DFT results

Formula; Symmetry; System; Method; Remark; Result; measured
VTe; Cmcm; -; DFT (PBEsol); -; "cell parameter a 4.206 Å; lattice parameter b 7.217 Å; unit-cell parameter c 5.463 Å; theoretical density 7.151 g/cc; average nearest-neighbour interatomic distance 2.753 Å"; -
ordered Mg0.5Zn0.5Se; P3m1; +2.25% uniaxial deformation along [11-20]; RPBE+D3; -; effective mass of electrons 0.14 m_e; -
SrCaHfTiO6; I-4; -; DFT (PBEsol); -; atomic volume 12.2 Å3/atom; -
HfSnO4; P-4m2; -; LAK; -; atomic volume 11.5 Å3/atom; -
SiPCl; P1; -; HSE06@PBE; -; theoretical smallest valence-to-conduction band gap at the same k-point 1.493 eV; -
NaLiNb2O6; R3; +0.75% shear strain between [0001] and [11-20]; DFT (PBEsol); -; "average nearest-neighbour interatomic distance 1.955 Å; shortest O–neighbor distance in the first coordination shell 1.878 Å; maximum first-shell O–neighbour separation r_max 2.298 Å"; -
Ag2Se; Pn-3m; -; PBE+D3; -; "elastic modulus C11 41.89 GPa; elastic modulus C12 42.88 GPa; elastic modulus C44 -1.78 GPa"; -
Ba2ZrTiSe6; P-3m1; -; PET-OMAD-S (machine-learned potential); -; atomic volume 26.1 Å3/atom; -
Ag2HOI; Pnma; -; DFT (PBEsol); -; "theoretical density 5.875 g/cc; average nearest-neighbour interatomic distance 1.826 Å; lattice parameter b 5.789 Å; unit-cell parameter c 6.579 Å; average distance from the Ag site to its 2 nearest neighbors 2.365 Å"; -
GeTiO4; F-43m; -; DFT (r2SCAN); -; effective mass of electrons 4.05 m_e; -
Mg4SSeTe2; R3m; -; DFT (PBEsol); -; atomic volume 28.6 Å3/atom; -
wurtzite InN; -; biaxial ε_∥ = +1%, (0001) plane; PBE+D3; -; lowest zone-center optical phonon frequency (negative if imaginary) 79.64 cm^-1; -
ZrS2; Fm-3m; -; DFT (PBEsol); -; atomic volume 19.8 Å3/atom; -
GaBNP; P-6m2; biaxial ε_∥ = -0.5%, (0001) plane; HSE06@PBE; -; theoretical electronic band gap 1.31 eV; -
KTlBr2; P-3m1; -; DFT (PBE); without LO-TO splitting; highest Γ-point phonon frequency 117 cm^-1; -
wurtzite CuI; P63mc; +2% uniaxial deformation along [0001]; DFT (PBE); doubtful; static k value 7.8; unstrained CuI (phase not stated): static permittivity = 6.5 (4 K)
WTiSSe3; P3m1; biaxial ε_∥ = +3%, (0001) plane; GFN1-xTB (tight binding); -; "density of electronic states g(E) within roughly 0.2 eV on either side of the Fermi level 0.343 states/eV per atom; strain energy 15.68 meV/atom; average in-plane stress (tensile positive) 4.337 GPa"; -
CoAl3; Pm-3m; +3% uniaxial deformation along [111]; AM05; -; "density of electronic states g(E) within roughly 0.2 eV on either side of the Fermi level 0.386 states/eV per atom; strain energy 6.175 meV/atom; tension-positive uniaxial stress 4.789 GPa"; -
cubic BaZrO3; Pm-3m; biaxial ε_∥ = +0.8%, (110) plane; DFT (PBE); -; theoretical electronic band gap 3.08 eV; unstrained BaZrO3 (cubic perovskite, Pm-3m): band gap = 4.76 eV (UV-visible transmittance)
Pb2ZrTiO6; Pmm2; biaxial ε_∥ = +0.75%, (010) plane; MACE-MPA-0 (machine-learned potential); doubtful: it relaxed to a cell whose proportions differ from the given one's by over 8%; "strain energy 0.593 meV/atom; average in-plane stress (tensile positive) 0.841 GPa"; -
La2Co2AlAs; P4mm; -; DFT (PBE); -; "density of electronic states g(E) within roughly 0.2 eV on either side of the Fermi level 0.651 states/eV per atom; spin polarization near the Fermi level 24.46 %; largest local spin magnetic moment μ_spin 0.561 Bohr magnetons"; -
BaPbZr2O6; P4/mmm; -0.8% uniaxial deformation along [001]; DFT (PBEsol); -; average strain perpendicular to the loading direction 0.173 %; -
In2GaAlO6; R3; shear strain of +2.25% between the [1-100] and [0001] directions; vdW-DF-cx; -; theoretical electronic band gap 1.87 eV; -
B20 NiSi; -; biaxial ε_∥ = -1.6%, (001) plane; DFT (PBE); -; "theoretical density 6.302 g/cc; average nearest-neighbour interatomic distance 2.361 Å; shortest Ni–neighbor distance in the first coordination shell 2.361 Å; maximum first-shell Ni–neighbour separation r_max 2.472 Å; strain perpendicular to the (001) plane 2.398 %"; unstrained NiSi (B31 (MnP type), Pnma): density = 5.86 g/cm³